Calculated properties

Task: estimate the GAM result for HgVF6 [R-3].
Answer: density of states within about 0.2 eV of the Fermi energy 0.800 states/eV per atom, spin polarisation near the Fermi level 100 % and maximum local spin moment 1.014 Bohr magnetons

Q: What does DFT (PBEsol) give for TaMnRu6 [P4/mmm]?
A: The ΔH_f is 0.0 eV atom⁻¹.

Q: What does MACE-MPA-0 (machine-learned potential) give for FeIr2Zn [P4/mmm] (remark: not the ground state)?
A: The bulk modulus K is 219 GPa.

Q: What does DFT (r2SCAN) give for CuAu-I-type PtMn (+1% biaxial strain in the (100) plane)?
A: The magnetization M is 0.0 μB per atom.

Q: What does DFT (PBEsol) give for TiNbAl6 [Cmmm]?
A: The density of states within about 0.4 eV of the Fermi energy is 0.325 states/eV per atom, the Voigt–Reuss–Hill shear modulus is 102.1 GPa, the VRH Young's modulus is 239.7 GPa, the Poisson's ratio from the Hill-averaged bulk and shear moduli is 0.174, the longitudinal sound velocity v_l (polycrystalline) is 8.019 km/s and the S-wave velocity of the polycrystalline material is 5.038 km/s.

Task: estimate the DFT (r2SCAN) result for MgHf2Ni4Al [P-31m].
Answer: density of states within about 0.4 eV of the Fermi energy 0.601 states/eV per atom and total-energy difference E − E(ordered P-3m1) -1.457 meV per atom

Q: What does MACE-MPA-0 (machine-learned potential) give for SrPbO3 [Imma] (remark: without LO-TO splitting)?
A: The highest optical phonon frequency at Γ is 617 1/cm.

Q: What does rVV10 give for C30H12O4 [P-1]?
A: The a-axis length is 8.928 Å, the lattice parameter b is 9.379 Å, the c is 11.89 Å, the volumetric mass density is 1.658 g/cm3 and the mean nearest-neighbour distance is 1.222 Å.
Measurements on it find a = 9.009, b = 9.437, c = 12.056 Å (single crystal, 298 K, synchrotron single-crystal X-ray diffraction, on the paper's own axes).

Q: What does PET-OMat-S (machine-learned potential) give for LaPt3B [P4mm]?
A: The lowest zone-center optical phonon frequency (negative if imaginary) is 75.10 1/cm.

Task: estimate the OFR2 result for Rb2TeAt6 [I4/m].
Answer: CBM effective mass 0.39 m_e

Q: What does hybrid DFT (HSE06) give for ScAgO2 [P63/mmc] (on the lattice of LuAgO2)?
A: The bulk modulus K is 75 GPa.

Q: What does DFT (PBEsol) give for Nb2WAl [P4/mmm]?
A: The lowest zone-center optical phonon frequency (negative if imaginary) is 151.8 1/cm.

Q: What does hybrid DFT (HSE06) give for Ta4B3P [R-3m]?
A: The calculated band gap E_g is 0.0 eV.

Q: What does DFT (PBEsol) give for Mo2N [P-31m]?
A: The density of states within about 0.2 eV of the Fermi energy is 0.634 states/eV per atom, the Voigt–Reuss–Hill shear modulus is 138.0 GPa, the VRH Young's modulus is 362.3 GPa, the elastic constant C11 is 496.7 GPa, the elastic constant C12 is 178.3 GPa and the elastic constant C13 is 282.5 GPa.
As measured, Mo2N (fcc, Fm-3m) has a Young's modulus of 401 GPa (film, nanoindentation).

Task: estimate the PET-MAD-S 1.6 (machine-learned potential) result for In4B2Sb3As3 [P-4m2] (remark: without LO-TO splitting).
Answer: highest optical phonon frequency at Γ 525 1/cm

Task: estimate the hybrid DFT (HSE06) result for H4CoNBr3 [P63].
Answer: maximum local spin moment 2.651 Bohr magnetons

Q: What does DFT (PBEsol) give for Fe7Sn [I4/mmm]?
A: The magnetization M is 2.0 μB per atom.

Task: estimate the hybrid DFT (HSE06) result for TaSn3Se8 [P-3m1] (remark: doubtful: it includes the strain energy of another functional's geometry).
Answer: ΔH_f -0.5 eV atom⁻¹

Q: What does DFT (r2SCAN) give for Y6ScInN8 [P2/m] (-1.5% biaxial strain in the (100) plane, other dimensions held)?
A: The mean nearest-neighbour distance is 2.363 Å, the smallest first-neighbour distance of scandium is 2.299 Å and the maximum distance from Sc to its first-shell neighbors is 2.352 Å.

Q: What does rev-vdW-DF2 give for Ge2Si3C7 [Amm2] (at 1 GPa)?
A: The cell volume per atom is 13 Å³ per atom.

Task: estimate the hybrid DFT (HSE06) result for MgZnHg2Te4 [I-42m].
Answer: calculated min. direct gap 1.141 eV and directionally averaged hole effective mass (harmonic mean) 0.191 m_e

Q: What does DFT (PBEsol) give for SrCu4Sn [F-43m] (remark: doubtful: the gap is so narrow that the bands may be crossed or inverted)?
A: The calculated band gap E_g is 0.0 eV.

Task: estimate the SevenNet-0 (machine-learned potential) result for CrCu2ZnN [P4/mmm].
Answer: Voigt–Reuss–Hill shear modulus 29.73 GPa, VRH Young's modulus 83.60 GPa, elastic constant C11 213.2 GPa, elastic constant C12 105.8 GPa, elastic constant C13 109.6 GPa and elastic constant C33 268.9 GPa

Task: estimate the DFT-LDA result for Re3Si [Fm-3m].
Answer: density of states within about 0.2 eV of the Fermi energy 0.783 states/eV per atom, Fermi velocity averaged over the Fermi surface 4.047 10⁵ m/s, Voigt–Reuss–Hill shear modulus 51.02 GPa, VRH Young's modulus 145.9 GPa, elastic constant C11 405.6 GPa and elastic constant C12 315.1 GPa